When ZnRhF6 (zinc rhodium fluoride) in #148 ((0001) biaxial strain, ε = +0.8%) is calculated with r2SCAN, the calculated band-gap energy is 0.36 eV.
When delafossite silver aluminate in #166 (uniaxial strain ε = -1.5% along [1-100]) is calculated with mTASK, the calculated band-gap energy is 2.23 eV. As measured, unstrained AgAlO2 (R-3m) has an optical gap of 3.6 eV (powder, diffuse reflectance).
We ran r2SCAN on the Fe-Rh compound FeRh5 in #10 and found that its calculated band-gap energy is 0.00 eV.
We ran DD-r2SCANH on yttrium orthoaluminate (YAlO3) in #62 (at a pressure of 6 GPa) and found that its calculated band-gap energy is 8.70 eV.
We ran PBEsol+D3 on RbLiTeCl6 in #149 (remark: doubtful: it relaxed to a cell whose proportions differ from the given one's by over 8%) and found that its calculated band-gap energy is 2.62 eV.
When the Ta-Pd-Al compound TaPd2Al in #123 (+2% (001) biaxial strain, out-of-plane dimension fixed) is calculated with HISS+SOC, the calculated band-gap energy is 0.00 eV.
When RbMgAgTe2 (rubidium magnesium silver telluride) in #119 is calculated with HSE06, the calculated band-gap energy is 2.31 eV.
We ran HSE06 on Cu2HgSnSTe2Se in #8 (remark: doubtful) and found that its calculated band-gap energy is 0.31 eV.